Calculated properties

According to MACE-MPA-0 (machine-learned potential), TaCo6Ge6 in P6/mmm (+2% uniaxial strain along [1-100]) has a volume of 13 Å³/atom.
According to revPBE, wurtzite LiCl has a computed band gap Eg of 6.0 eV. In the lab, LiCl (phase not stated) shows a band gap of 9.4 eV (minimum gap).
At the AM05 level, MoTaN2 in P-6m2 shows a volume of 10 Å³/atom.
At the PBEsol level, WNbCN in P4/mmm, No. 123 shows a volume of 10 Å³/atom.
At the PBEsol level, Na2BaNBr in P4/mmm, No. 123 (constrained to the Na2BaNI lattice) shows an average DOS within approximately ±0.2 eV of the Fermi level of 0.354 states/eV per atom, a G_VRH of 17.85 GPa, a Hill-averaged Young's modulus of 42.76 GPa, an elastic stiffness constant C11 of 40.10 GPa, an elastic stiffness constant C12 of 11.17 GPa and an elastic stiffness constant C13 of 10.82 GPa.
At the PW91 level, Pb2SSe in R-3m, No. 166 shows a volume of 29 Å³/atom.
According to GFN1-xTB (tight binding), AlB4N5 in R3m (+2% biaxial strain in the (10-10) plane, other dimensions held) has an effective mass of electrons of 2.48 m_e.
According to PBEsol, LuPb2AsO6 in P4/mmm, No. 123 has a volume of 13 Å³/atom.
At the r2SCAN+SOC level, WRuN in P4/nmm, No. 129 (uniaxial [100] strain of +2.4%) (remark: doubtful) shows an elastic strain energy of 9.770 meV/atom.
According to SevenNet-l3i5 (machine-learned potential), CdSnAl4O8 in F-43m, No. 216 (remark: without LO-TO splitting) has a highest phonon wavenumber at q = 0 (without LO–TO splitting) of 714 cm-1.
At the PBEsol level, wurtzite ZnS in P6_3mc, No. 186 (ε_biax = +0.75% in the (10-10) plane) shows a hole eff. mass (directional harmonic avg.) of 0.451 m_e, an elastic strain energy of 0.766 meV/atom and a mean biaxial stress (tension positive) of 1.031 GPa. In experiments on unstrained ZnS (P63mc), the hole mass is 1.4 m_e (along c, top).
At the PET-OMAD-S+D3(BJ) (machine-learned potential) level, ZnSiN2 in R3m, No. 160 shows a volume of 10 Å³/atom.